GW (G₀W₀@r2SCAN) predicts that GaAlSSe2 (Cc) has a calculated band gap of 3.4 eV.
DFT-HSE06 gives beryllium diphosphide (BeP2) (P2_1/c) (+1% equibiaxial strain in (010)) a calculated band gap of 1.8 eV.
DFT-PBEsol gives Mo3TiN4 (P2/m) (+3% equibiaxial strain in (001)) a calculated band gap of 0.0 eV.
DFT-PBEsol predicts that W8Ta2Ti (C2/m) has a calculated band gap of 0.0 eV.
DFT (LDA) predicts that Zr2SnSSe5 (Cm) (+1.6% biaxial strain in the (001) plane, other dimensions held) has a calculated band gap of 0.0 eV.
DFT-HSE06 predicts that NiBa2N2 (I4/mmm) has a calculated band gap of 1.5 eV.
vdW-DF2 predicts that Pb4SnS5 (R-3m) (+6.75% shear strain between [11-20] and [1-100]) (remark: doubtful: so small a gap may close between the k-points) has a calculated band gap of 0.0 eV. Experimentally, unstrained Pb0.8Sn0.2S (alloy, Pnma) has a band gap of 1.22 eV (295 K, diffuse reflectance).
HISS gives Cu3Ti2 (I4/mmm) (-1% equibiaxial strain in (001)) a calculated band gap of 0.0 eV.
DFT (LDA) predicts that NiRu2Mo (P4/mmm) has a calculated band gap of 0.0 eV.
GW (G₀W₀@r2SCAN) gives MgZnGa2Al2O8 (Imm2) a calculated band gap of 6.1 eV.
optB88-vdW gives ordered Sc0.75Al0.25N (P2_1/m) a calculated band gap of 0.3 eV.
DFT-HSE06 predicts that CrTiHf2N4 (Imma) (Imma site ordering, fraction of unlike pairs = 46%) has a calculated band gap of 0.0 eV.
DFT-PBEsol predicts that Ir2Ta (P6_422) has a calculated band gap of 0.0 eV.
DFT (LDA) gives Pb4N2Se (Cmcm) a calculated band gap of 0.0 eV.
DFT-HSE06 gives MnB (Cmcm) (-0.8% biaxial strain in the (010) plane) a calculated band gap of 0.0 eV. In experiments on unstrained MnB (Pnma), the band gap is 0 eV (a metal, no gap).
M06-SX gives urea phase IV (CH4N2O) (under 0.5 GPa pressure) a calculated band gap of 7.6 eV.